1. TaC (space group F-43m): DFT (r2SCAN) heat of formation -0.25 eV/atom; vs measured: TaC (Fm-3m): formation enthalpy -143.6 kJ/mol (298 K)
2. RbCuF₆ (space group R-3), in the CsCuF₆ lattice: hybrid DFT (HSE06) polycrystalline shear modulus in the Voigt-Reuss-Hill approximation 2.29 GPa, Young's modulus E in the Hill approximation 5.98 GPa, elastic tensor component C11 8.15 GPa, elastic tensor component C12 2.63 GPa, elastic tensor component C13 3.71 GPa, elastic tensor component C33 10.20 GPa
3. Zr₂Sn (space group P6₃/mmc): DFT (r2SCAN) (remark: doubtful) N(E) within ~0.2 eV of EF 0.298 states/eV per atom
4. alpha-PbO2-type SnO₂ (space group Pbcn), under biaxial strain of -4.5% in the (100) plane, other dimensions fixed: DFT-PBEsol conduction-band effective mass 0.22 mₑ; vs measured: unstrained SnO2 (P42/mnm): electron mass 0.3 m_e (density-of-states)
5. TaAgCu (space group P4/nmm): optB88-vdW heat of formation 0.07 eV/atom
6. MgV₂O₄ (space group R3m): DFT (LDA) (remark: not the ground state) N(E) within ~0.4 eV of EF 0.581 states/eV per atom, spin polarization near EF 71.36 %, maximum site-projected spin moment 1.893 μB; vs measured: MgV2O4 (tetragonally distorted spinel, I-4m2): ordered moment 0.47 μB (for V, neutron diffraction)
7. ScPt₆Cd (space group P4/mmm), in the ScPt₆Zn lattice: DFT-PBEsol K0 275 GPa
8. La₃Ru₂Ge₃ (space group C2/m): PET-OMat-S (machine-learned potential) min. optical phonon freq. at Γ (imag. as negative) 29.79 cm-1
9. CoPt2Ni8 (space group C2/m): DFT-PBEsol mean atomic volume 11.3 Å³/atom
10. Cr₄Mo (space group R-3m), in the V₄Mo lattice: optPBE-vdW N(E) within ~0.2 eV of EF 0.855 states/eV per atom
11. Sr₂LaRuO₆ (space group P-1): hybrid DFT (HSE06) strong-absorption onset (α = 10 μm⁻¹) 3.899 eV, reflectance at 589 nm 15.54 %, RI at 589 nm 2.301, imaginary part of the refractive index at 589 nm 0.000, RI at 193 nm 2.605, imaginary part of the refractive index at 193 nm 0.288
12. YAuCu₄ (space group F-43m): DFT (r2SCAN) Voigt-Reuss-Hill Poisson ratio ν_VRH 0.365, isotropic aggregate VP 4.239 km/s, S-wave velocity of the polycrystalline material 1.957 km/s, elastic Debye temperature θD 267.8 K
13. C₇H₄F₂Se (space group P2₁/m), under 0.5 GPa: r²SCAN+D4 conduction-band effective mass 1.43 mₑ
14. C13H10N4O5 (space group C2), +3% biaxial strain in the (010) plane, other dimensions held: r²SCAN+D3(BJ) E(ε) − E(0) 1.814 meV per atom, average of the two in-plane principal stresses (tension taken as positive) 0.877 GPa
15. CrAu3 (space group Pm-3m): DFT (LDA) heat of formation 0.19 eV/atom
16. MnSn₂O₂Cl₂ (space group C2/m), parallel spin alignment: MS1 maximum site-projected spin moment 4.512 μB
17. AlTaNi₂ (space group P4/mmm): DFT (r2SCAN) N(E) within ~0.2 eV of EF 0.669 states/eV per atom
18. Ag₂S₃ (space group R-3m), under 2.5 GPa: DFT (LDA) N(E) within ~0.2 eV of EF 0.443 states/eV per atom
19. Ni2GeO4 (space group Fd-3m), at 2.5 GPa: hybrid DFT (HSE06) calculated band gap Eg 3.95 eV
20. Rh₃Ir₅ (space group I-4m2): WC N(E) within ~0.2 eV of EF 1.034 states/eV per atom
21. Pb₆Cd₄Se₄TeS₅ (space group Pm), uniaxial [100] strain of -3%: DFT-PBEsol calculated band gap Eg 0.16 eV
22. YCrRh₆ (space group P4/mmm): N12 N(E) within ~0.2 eV of EF 0.908 states/eV per atom
23. In₃NP₂ (space group P3m1), biaxially strained by -0.8% in the (0001) plane: DFT (r2SCAN) E(ε) − E(0) 1.541 meV per atom, average of the two in-plane principal stresses (tension taken as positive) -1.272 GPa
24. Y₃Tl (space group Pm-3m): DFT (r2SCAN) heat of formation -0.24 eV/atom
25. Ba₂UMnS₆ (space group Fm-3m), uniaxial [110] strain of +1%: hybrid DFT (HSE06) calculated band gap Eg 1.30 eV
26. ZrV₆Mn₂ (space group C2/m): DFT (r2SCAN) N(E) within ~0.2 eV of EF 1.017 states/eV per atom, polycrystalline shear modulus in the Voigt-Reuss-Hill approximation 45.77 GPa, Young's modulus E in the Hill approximation 127.1 GPa, Voigt-Reuss-Hill Poisson ratio ν_VRH 0.389, isotropic aggregate VP 6.024 km/s, S-wave velocity of the polycrystalline material 2.569 km/s
27. Sr₂HgGe (space group Pm-3m): DFT (LDA) mean atomic volume 27.4 Å³/atom
28. CdGd₃O (space group R-3m), uniaxial [0001] strain of -2%: hybrid DFT (HSE06) N(E) within ~0.4 eV of EF 0.477 states/eV per atom, maximum site-projected spin moment 7.082 μB
29. Co₅Ni₃Pt₂ (space group Amm2): DFT-PBEsol length of lattice vector a 4.080 Å, unit-cell parameter b 2.579 Å, c-axis lattice parameter 21.90 Å, crystal density 12.41 g/cm^3, mean nearest-neighbour (NN) spacing 2.474 Å
30. Ti₃Co₂NiSi₃ (space group Cm): SevenNet-0 (machine-learned potential) (remark: without LO-TO splitting) maximum zone-center phonon frequency (no LO-TO splitting) 352 cm-1
31. Ag₂HgGeSe₂Te₂ (space group P1): DFT-PBEsol mean atomic volume 28.3 Å³/atom
32. In5N2Sb3 (space group Imm2), at 3 GPa: DFT (r2SCAN) distance from indium to the furthest atom in its first coordination sphere 3.358 Å, relative volume variation -4.441 %